Gd2RuMnO6 [Fm-3m] was studied in TPSS, where its largest on-site spin moment equals 6.625 μ_B.

Within AM05+U, rhombohedral BiO<sub>6</sub>Sc<sub>2</sub>Ti [No. 155] (external pressure of 4 GPa) is found to have a largest on-site spin moment of 0.424 μ_B.

orthorhombic FeLaO<sub>4</sub>Sr [No. 63] was studied in PBE+U, where its largest on-site spin moment equals 4.180 μ_B. Measurements on FeLaO4Sr (K2NiF4 type, I4/mmm) find an ordered moment of 4.96 μB (single crystal, for Fe).

Within PBEsol, BaMnSO2 [P4/mmm] is found to have a largest on-site spin moment of 2.317 μ_B.

Within r2SCAN, cubic nickel (Ni) [No. 225] (FM state) is found to have a largest on-site spin moment of 0.747 μ_B. Experimentally, Ni (fcc, Fm-3m) has an ordered moment of 0.6 μB (for Ni, 0 K, neutron diffraction).

Mo3ReS6Se2 [P3m1] was studied in LDA, where its largest on-site spin moment equals 0.005 μ_B.

rhombohedral bismuth ferrite was studied in PBE, where its largest on-site spin moment equals 3.464 μ_B. Measurements on it find an ordered moment of 3.7 μB (perovskite, for Fe, neutron diffraction).

tetragonal Fe<sub>4</sub>GdMn<sub>8</sub> [No. 139] was studied in PBE+U, where its largest on-site spin moment equals 6.990 μ_B.

spinel cadmium chromium sulfide (biaxially strained by +1% in the (001) plane, cell otherwise fixed) was studied in r2SCAN, where its largest on-site spin moment equals 2.826 μ_B, its strain energy equals 2.302 meV per atom and its mean in-plane stress σ<sub>∥</sub> (positive = tensile) equals 1.858 GPa. Experiment gives unstrained CdCr2S4 (normal cubic spinel, Fd-3m) an ordered moment of 3 μB (single crystal, for Cr, 2 K, SQUID magnetometry).

hexagonal CFe<sub>4</sub>Gd [No. 191] was studied in PBE+U, where its largest on-site spin moment equals 7.070 μ_B.

rutile-type iron(II) fluoride ((001) biaxial strain, ε = +1%) was studied in r2SCAN, where its largest on-site spin moment equals 3.683 μ_B, its strain energy equals 0.587 meV per atom and its mean in-plane stress σ<sub>∥</sub> (positive = tensile) equals 1.241 GPa. Experiment gives unstrained FeF2 (P42/mnm) an ordered moment of 4 μB (for Fe, 23 K).

Within PBEsol, tetragonal Hg<sub>2</sub>MnS<sub>3</sub> [No. 119] is found to have a largest on-site spin moment of 3.788 μ_B.

Within PBE, CdMnSe2 [P3m1] is found to have a largest on-site spin moment of 4.338 μ_B.

Within r2SCAN, Ni2Ge2O7 [C2/m] is found to have a largest on-site spin moment of 1.140 μ_B.

Within PBE, trigonal Co<sub>10</sub>CuNi [No. 156] (biaxially strained by +1.6% in the (0001) plane, cell otherwise fixed) is found to have a largest on-site spin moment of 1.792 μ_B and a mean in-plane stress σ<sub>∥</sub> (positive = tensile) of 7.213 GPa.

Within PBEsol, Rb2RuHgF6 [Fm-3m] is found to have a largest on-site spin moment of 1.552 μ_B.

orthorhombic Al<sub>2</sub>Co<sub>3</sub>GeO<sub>8</sub> [No. 44] (under uniaxial strain of -2.25% in the [100] direction) was studied in PBE, where its largest on-site spin moment equals 2.422 μ_B.

Within PBE+U, Ag2NiAlF7 [Imma] is found to have a largest on-site spin moment of 1.850 μ_B.

hexagonal Fe<sub>6</sub>O<sub>8</sub>Si [No. 186] was studied in r2SCAN, where its largest on-site spin moment equals 3.580 μ_B.

Within PBE, tetragonal O<sub>4</sub>TiV [No. 119] (initial space group: Pmn21) is found to have a largest on-site spin moment of 1.068 μ_B.

Within PBE+U, monoclinic CoCu<sub>3</sub>F<sub>6</sub> [No. 14] is found to have a largest on-site spin moment of 2.780 μ_B.

Within PBE, rhombohedral CrKSe<sub>2</sub> [No. 166] ((0001) biaxial strain, ε = +0.5%) is found to have a largest on-site spin moment of 3.045 μ_B, a strain energy of 0.317 meV per atom and a mean in-plane stress σ<sub>∥</sub> (positive = tensile) of 0.475 GPa.

lacunar spinel AlMo<sub>4</sub>S<sub>8</sub> [No. 216] was studied in PBE, where its largest on-site spin moment equals 0.000 μ_B.

rhombohedral CrFeO<sub>3</sub> [No. 148] (under uniaxial strain of +1.2% in the [0001] direction) was studied in PBE, where its largest on-site spin moment equals 3.761 μ_B, its strain energy equals 0.745 meV per atom and its uniaxial stress (tension positive) equals 2.186 GPa.

monoclinic sodium ferrite (NaFeO<sub>2</sub>) [No. 12] ((001) biaxial strain, ε = +1%) was studied in PBEsol, where its largest on-site spin moment equals 3.644 μ_B, its strain energy equals 1.745 meV per atom and its mean in-plane stress σ<sub>∥</sub> (positive = tensile) equals 2.819 GPa. When unstrained NaFeO2 (β, Pna21) is measured, the ordered moment is 4.2 μB (for Fe, 290 K).

Within PBE, La2NiSnO6 [P21/c] (spins ferromagnetic) is found to have a largest on-site spin moment of 1.553 μ_B.

triclinic NiO<sub>3</sub>Rb<sub>4</sub> [No. 2] was studied in r2SCAN, where its largest on-site spin moment equals 1.440 μ_B.

CoCO3 [R-3c] (+3% uniaxial strain along [0001], other dimensions held) was studied in PBEsol, where its largest on-site spin moment equals 2.507 μ_B.

Ca2Mn2CuO5 [Cmmm] was studied in r2SCAN, where its largest on-site spin moment equals 4.180 μ_B.

tetragonal KLaO<sub>6</sub>Ru<sub>2</sub> [No. 123] (biaxially strained by -3% in the (100) plane, cell otherwise fixed) was studied in PBEsol (remark: doubtful), where its largest on-site spin moment equals 0.000 μ_B.

cobalt aluminate spinel was studied in LDA (remark: not the ground state), where its largest on-site spin moment equals 2.492 μ_B. Experiment gives CoAl2O4 (Fd-3m) an ordered moment of 1.9 μB (spinel, for Co, collinear, along [001]).

Within HSE06, rhombohedral lithium cobalt phosphate (LiCoPO<sub>4</sub>) [No. 148] is found to have a largest on-site spin moment of 2.700 μ_B. In experiments on LiCoPO4 (olivine, Pnma), the ordered moment is 3.35 μB (for Co).